[r2SCAN+rVV10] FePtNi2 (F222): volume = 12 Å3/atom
[LDA] In5GaAs2P2Sb2 (No. 5): volume = 28 Å3/atom
[r²SCAN] Ca4ZnCdAs4 (No. 8): volume = 25 Å3/atom
[PBEsol] In3NPAs (No. 44): volume = 22 Å3/atom
[LDA] KI2 (No. 166): volume = 48 Å3/atom
[HSE06] CdSiP2 (No. 122): volume = 21 Å3/atom
[HSE06] La2Y2PSbBi2 (No. 10), -1.2% biaxial strain in the (100) plane: volume = 31 Å3/atom
[r²SCAN] GaNbO4 (No. 12), +1.5% biaxial strain in the (010) plane: volume = 13 Å3/atom [expt.: unstrained GaNbO4 (C2): volume = 12.59 Å³/atom (diffraction)]
[HSE06] ilmenite-type CaSnO3: volume = 13 Å3/atom [expt.: volume = 13.29 Å³/atom (diffraction)]
[SevenNet-l3i5 (machine-learned potential)] Sr2BiSbO6 (No. 148): volume = 15 Å3/atom
[HSE12s+SOC] WCoGe (No. 186): volume = 13 Å3/atom
[HSE06] BaPbSO6 (No. 149): volume = 14 Å3/atom
[PBEsol] MgLaSn (I4/mmm): volume = 28 Å3/atom
[PBEsol] WRh (Pmma), +1.2% biaxial strain in the (010) plane: volume = 15 Å3/atom
[LDA] PdCu2 (P-3m1): volume = 12 Å3/atom
[HISS] In3PAsSb (No. 156): volume = 29 Å3/atom